Calculated properties

monoclinic Ca$_2$NiAs$_2$O$_8$ (C2/m) by PBE+U => length of lattice vector a 11.56 angstrom, b-axis length 5.347 angstrom, lattice parameter c 6.641 angstrom, β (conventional cell) 113.3 deg
NiFePBr, 2D slab, -1.6% in-plane uniaxial strain perpendicular to the shortest lattice vector by GGA-PBEsol => length of lattice vector a 3.485 angstrom, b-axis length 3.650 angstrom, average distance from each atom to its closest neighbor 2.191 angstrom, distance between the outermost atomic planes 2.807 angstrom, shortest Fe–neighbor distance in the first coordination shell 2.165 angstrom, maximum first-shell bond length around iron 2.533 angstrom
orthorhombic Mg$_6$SnS$_4$Te$_3$ (Immm) by GGA-PBEsol => length of lattice vector a 3.888 angstrom, b-axis length 5.743 angstrom, lattice parameter c 27.67 angstrom, mass density 4.170 g/cc, average distance from each atom to its closest neighbor 2.659 angstrom, shortest Mg–neighbor distance in the first coordination shell 2.554 angstrom
In2GaAlN4 (Cm), +2.25% uniaxial strain along [100] by GGA-PBE => length of lattice vector a 12.64 angstrom, b-axis length 3.347 angstrom, lattice parameter c 5.871 angstrom, mass density 5.825 g/cc, average distance from each atom to its closest neighbor 1.996 angstrom, shortest N–neighbor distance in the first coordination shell 1.935 angstrom
cubic Tl$_6$NbAsSe$_8$ (P-43m) by GGA-PBE => length of lattice vector a 8.031 angstrom, mass density 6.495 g/cc, average distance from each atom to its closest neighbor 2.728 angstrom, shortest Se–neighbor distance in the first coordination shell 2.373 angstrom, maximum first-shell bond length around selenium 2.420 angstrom
Co6GeSi5 (Pmm2), -0.75% uniaxial strain along [001] by GGA-PBEsol => length of lattice vector a 2.738 angstrom, b-axis length 3.415 angstrom, lattice parameter c 14.23 angstrom, mass density 7.072 g/cc, average distance from each atom to its closest neighbor 2.334 angstrom, shortest Ge–neighbor distance in the first coordination shell 2.357 angstrom
orthorhombic Tl$_2$Cu$_2$SnS$_4$ (Ibam), biaxial ε$_∥$ = -1.2%, (100) plane by GGA-PBEsol => length of lattice vector a 5.288 angstrom, b-axis length 11.18 angstrom, lattice parameter c 13.20 angstrom, mass density 6.665 g/cc, average distance from each atom to its closest neighbor 2.500 angstrom, shortest S–neighbor distance in the first coordination shell 2.270 angstrom [experiment: Tl2Cu2SnS4 (Ibam): a = 5.379, b = 11.268, c = 13.413 Å (175 K, diffraction, on the paper's own axes)]
orthorhombic MnAl$_4$Sn (C222$_1$) by GGA-PBE => length of lattice vector a 5.022 angstrom, b-axis length 8.599 angstrom, lattice parameter c 9.529 angstrom